Calculated properties

- lead(II) telluride (P6₃/mmc), -1.2% equibiaxial strain in (112̄0): rev-vdW-DF2 atomic volume 36 A^3/atom; vs measured: unstrained PbTe (Fm-3m): volume 33.73 Å³/atom (diffraction)
- Mg₃Y₆Cu₂Ni (Cmmm), -0.5% equibiaxial strain in (010): DFT-PBEsol atomic volume 23 A^3/atom
- Pt₂CuIn (P4/mmm): DFT-r2SCAN formation energy from the elements -0.4 eV atom⁻¹
- Cs2RbMg3H9 (R-3m), -3% uniaxial strain along [11-20]: SG4 calculated band-gap energy 2.7 eV